At the GGA-PBE level, W₂Al [P3̄m1] (spin polarization neglected) shows a volumetric mass density of 13.89 g/cc, a cohesive energy of 6.74 eV per atom and a density of states at the Fermi level of 0.55 per eV per atom.

At the r2SCAN+U level, BaCo2ThO6 [P21/m] shows a magnetic moment per atom of 0.00 Bohr magnetons per atom.

According to r2SCAN+rVV10, PbYCl₅ [P1̄] has a formation energy from the elements of -2.17 eV per atom.

At the r²SCAN level, BaAl2Si4 [I4/mmm] shows a volumetric mass density of 3.09 g/cc, a cohesive energy of 4.17 eV per atom and a density of states at the Fermi level of 0.18 per eV per atom.

According to GGA-PBE, GdBi₂O₄Cl [P4/mmm] has a volumetric mass density of 7.98 g/cc, an energy relative to competing phases of -64 meV atom⁻¹ and a cohesive energy of 4.83 eV per atom.

According to GGA-PBE, TaWS [P4/nmm] has a volumetric mass density of 12.38 g/cc, an energy relative to competing phases of 204 meV atom⁻¹, a cohesive energy of 6.95 eV per atom and a density of states at the Fermi level of 0.76 per eV per atom.

According to HSE, demicheleite-(I) (BiSI) has a theoretical E_g (direct) of 2.54 eV. When BiSI (Pnma) is measured, the smallest direct gap is 1.63 eV (room-temperature photoluminescence peak).

At the r2SCAN+U level, CsUNbO₆ [P2₁/c] shows a magnetic moment per atom of 0.00 Bohr magnetons per atom.